## rock-salt TiN (Fm-3m)
PBEsol results
elastic constant C44: 170.4 GPa
Poisson's ratio (Hill average): 0.228
longitudinal speed of sound in a polycrystal: 10.15 km/s
transverse speed of sound in a polycrystal: 6.026 km/s
elastic Debye temperature: 944.9 K
observed: C44 = 163 GPa (cubic), Poisson's ratio = 0.22, longitudinal speed of sound = 9.4 km/s (Brillouin scattering), transverse speed of sound = 5.72 km/s (Brillouin scattering), Debye temperature = 636 K (B1, calorimetric, computed per mole of metal atoms, not per mole of all atoms, low-temperature specific heat)

## Ta (tantalum) (Im-3m)
PBE results
elastic constant C44: 76.38 GPa
observed: C44 = 82 GPa (bcc)

## MgZr2N3Cl (P4/mmm)
PBEsol results
elastic constant C44: 28.29 GPa
Poisson's ratio (Hill average): 0.303

## ZrOS (P-4m2)
MACE-MPA-0 (machine-learned potential) results
remark: doubtful: the cell is unstable against strain in DFT
elastic constant C44: 6.09 GPa
Poisson's ratio (Hill average): 0.369
longitudinal speed of sound in a polycrystal: 3.980 km/s
transverse speed of sound in a polycrystal: 1.816 km/s
elastic Debye temperature: 227.7 K

## Mo1 N2 Nb1 (P3m1)
PET-MAD-S 1.6 (machine-learned potential) results
elastic constant C44: 28.73 GPa

## Cr1 Hf2 N6 Ti3 (P-6)
MACE-MPA-0 (machine-learned potential) results
elastic constant C44: 76.69 GPa
Poisson's ratio (Hill average): 0.319
longitudinal speed of sound in a polycrystal: 6.445 km/s
transverse speed of sound in a polycrystal: 3.323 km/s
elastic Debye temperature: 496.3 K

## Ag1 Cu2 Ni1 (R3m)
MACE-MPA-0 (machine-learned potential) results
elastic constant C44: 38.36 GPa
Poisson's ratio (Hill average): 0.340
longitudinal speed of sound in a polycrystal: 4.500 km/s
transverse speed of sound in a polycrystal: 2.216 km/s
elastic Debye temperature: 312.2 K

## Hg4SSeTe2 (R3m)
PET-OMAD-S (machine-learned potential) results
elastic constant C44: 10.40 GPa
Poisson's ratio (Hill average): 0.375
longitudinal speed of sound in a polycrystal: 2.781 km/s
transverse speed of sound in a polycrystal: 1.244 km/s
elastic Debye temperature: 133.4 K

## Hg2ZnS3 (P3m1), on the lattice of Cd2ZnS3
PBE results
remark: doubtful: the k-mesh, or the interpolation on it, may be too coarse
elastic constant C44: 16.38 GPa
Poisson's ratio (Hill average): 0.366
longitudinal speed of sound in a polycrystal: 3.597 km/s
transverse speed of sound in a polycrystal: 1.653 km/s
elastic Debye temperature: 192.1 K

## Li2 Nb1 O6 V1 (R3)
PET-OMAD-S (machine-learned potential) results
elastic constant C44: 37.90 GPa
Poisson's ratio (Hill average): 0.293
longitudinal speed of sound in a polycrystal: 6.424 km/s
transverse speed of sound in a polycrystal: 3.476 km/s
elastic Debye temperature: 537.4 K

## S4 Sn1 Tl4 (P-43m)
LDA results
elastic constant C44: 4.92 GPa
Poisson's ratio (Hill average): 0.420
longitudinal speed of sound in a polycrystal: 2.610 km/s
transverse speed of sound in a polycrystal: 0.971 km/s
elastic Debye temperature: 108.7 K

## Ga2 In1 Sb3 (P6<sub>3</sub>mc)
PBE results
elastic constant C44: 19.60 GPa
Poisson's ratio (Hill average): 0.263
Vickers hardness (empirical estimate): 3.487 GPa
longitudinal speed of sound in a polycrystal: 3.670 km/s
transverse speed of sound in a polycrystal: 2.082 km/s
elastic Debye temperature: 216.7 K

## Ge3 Hf3 N8 (R-3m)
SevenNet-l3i5 (machine-learned potential) results
elastic constant C44: 91.69 GPa
Poisson's ratio (Hill average): 0.263
longitudinal speed of sound in a polycrystal: 6.109 km/s
transverse speed of sound in a polycrystal: 3.462 km/s
elastic Debye temperature: 501.7 K

## gamma′-NbCo<sub>3</sub>, at 7.5 GPa
optB88-vdW results
elastic constant C44: 183.1 GPa
Poisson's ratio (Hill average): 0.274
longitudinal speed of sound in a polycrystal: 6.974 km/s
transverse speed of sound in a polycrystal: 3.893 km/s
elastic Debye temperature: 569.2 K

## SrSi<sub>2</sub> (strontium disilicide) (R-3m)
MACE-MPA-0 (machine-learned potential) results
elastic constant C44: 30.10 GPa
Poisson's ratio (Hill average): 0.248
longitudinal speed of sound in a polycrystal: 5.633 km/s
transverse speed of sound in a polycrystal: 3.262 km/s
elastic Debye temperature: 370.5 K
observed: SrSi2 (P4332): Debye temperature = 380 K (polycrystal, from elastic constants, quoted from Hashimoto et al.)

## Hf4CN2 (I4/mmm)
PET-MAD-S 1.6 (machine-learned potential) results
elastic constant C44: 142.9 GPa
Poisson's ratio (Hill average): 0.193
longitudinal speed of sound in a polycrystal: 5.413 km/s
transverse speed of sound in a polycrystal: 3.337 km/s
elastic Debye temperature: 460.1 K